DFT results

HSE06 predicts that monoclinic Ag2HgAl2Se5 (Cm) has a calculated band gap of 0.99 eV.

HSE06 predicts that tungsten bronze K2LaNb5O15 has a calculated band gap of 3.33 eV.

HSE06 predicts that PH4Br (P4/nmm) has a calculated band gap of 5.31 eV.

HSE06 predicts that rhombohedral HfZrO2Se2 (R3) has a calculated band gap of 3.08 eV.

HSE06 predicts that rhombohedral KNaB2O4 (R32) has a calculated band gap of 5.85 eV.

r2SCAN+rVV10 gives tetragonal ThIrSi (I4_1md) a calculated band gap of 0.00 eV. Measurements on it find a band gap of 0 eV (tetragonal, a metal, no gap).

HSE06 gives zinc-blende GaAs (F-43m) a calculated band gap of 1.36 eV. When GaAs (F-43m) is measured, the band gap is 1.42 eV (zincblende, 300 K, spectroscopic ellipsometry).

HSE06 gives orthorhombic LiCu3O2 (Ibam) a calculated band gap of 2.01 eV.

r2SCAN+rVV10 gives monoclinic La6InGa (Pm) a calculated band gap of 0.00 eV.

G0W0 with spin-orbit coupling gives tetragonal CsAgO (I4/mmm) a calculated band gap of 3.00 eV.

HSE06 gives rhombohedral SrPb(CO3)2 (R3m) a calculated band gap of 4.95 eV.

HSE06 predicts that trigonal SrBAsO5 (P3_121) has a calculated band gap of 5.52 eV.

DD-RSH-CAM with spin-orbit coupling gives monoclinic GaPSeS3 (P2_1/c) a calculated band gap of 3.56 eV.

HSE06 predicts that tetragonal BaZn2P2 (I4/mmm) has a calculated band gap of 0.54 eV.

r2SCAN predicts that tetragonal Dy2InGe2 (P4/mbm) (remark: 4f levels left out) has a calculated band gap of 0.00 eV.

r2SCAN predicts that orthorhombic Sr3Au2O6 (Amm2) has a calculated band gap of 2.11 eV.

HSE06 gives tetragonal WSF4 (I4mm) a calculated band gap of 4.63 eV.

HSE06 gives tetragonal CuZnPS4 (I-4) a calculated band gap of 3.16 eV.

r2SCAN+rVV10 gives tetragonal Th2Te5 (I4/mmm) a calculated band gap of 0.00 eV.

HSE06 predicts that monoclinic Cs2TlAsTe (C2/m) has a calculated band gap of 1.51 eV.

r2SCAN predicts that hexagonal Y5In3 (P6_3/mcm) has a calculated band gap of 0.00 eV.

HSE06 predicts that orthorhombic CsZnPO4 (Pna2_1) has a calculated band gap of 5.88 eV.

r2SCAN+rVV10 gives tetragonal Rb2PoBr6 (I4/m) a calculated band gap of 2.82 eV.

an optimally tuned hybrid with spin-orbit coupling gives monoclinic Li2TeO3 (C2/c) a calculated band gap of 5.90 eV.